Calculated properties

Experimentally, La2O3 (Ia-3) has a volume of 18.62 Å³/atom (diffraction). With PET-MAD (a learned potential that was trained on r²SCAN), at its own relaxed structure and not DFT's, we obtain for cubic La2O3 [Ia-3] a volume per atom of 18.2 Å^3/atom. In experiments on Pb5S2I6 (C2/m), a = 14.338, b = 4.437, c = 14.552 Å (single crystal, single-crystal X-ray diffraction, on the paper's own axes). Calculations on Pb5S2I6 [C2/m] with r²SCAN+D4 yield an a of 14.572 angstrom, a cell length b of 4.466 angstrom, a unit-cell parameter c of 14.758 angstrom and a lattice angle β of 98.23 deg. Experimentally, Cr2O3 (R-3c) has a formation enthalpy of -1128.4 kJ/mol (hexagonal, 298 K). With r²SCAN+rVV10, we obtain for alpha-Cr2O3 an E_f of -2.49 eV/atom. As measured, RhSb3 (Im-3) has a volume of 24.59 Å³/atom (diffraction). With B3LYP, we obtain for RhSb3 [Im-3] a volume per atom of 26.2 Å^3/atom. Experimentally, Co2FeGa (Fm-3m) has a volume of 11.80 Å³/atom (diffraction). With optB86b-vdW, we obtain for Heusler Co2FeGa a volume per atom of 11.4 Å^3/atom. Experiment gives HfPtSn (F-43m) a = 6.31 Å (diffraction). With LDA, we obtain for half-Heusler HfPtSn an a of 6.262 angstrom. With revTPSS, we obtain for MnP-type IrSi a magnetic moment of 0.00 μB per atom. Measurements on CuSCN (Pbca) find a = 6.662, b = 10.994, c = 7.224 Å (diffraction, on the paper's own axes). Calculations on CuSCN [Pbca] with optB88-vdW yield an a of 6.632 angstrom, a cell length b of 11.052 angstrom and a unit-cell parameter c of 7.179 angstrom. Calculations on K2Au2SnS4 [P-1] (r2SCAN+rVV10 optimized structure) with DD-RSH-CAM with spin-orbit coupling yield a computed smallest direct band-gap energy Eg,dir of 3.64 eV. Calculations on BaCuB2O5 [C2] with revPBE yield an electronic dielectric constant of 3.87. When BaFe2Se3 (Pnma) is measured, the band gap is 0.25 eV (single crystal, 300 K, optical conductivity onset from reflectivity). Calculations on BaFe2Se3 [Pnma] with r²SCANh yield a computed band gap of 1.91 eV. Calculations on FeGe2 [I4/mcm] with r²SCANh yield a volume per atom of 14.6 Å^3/atom.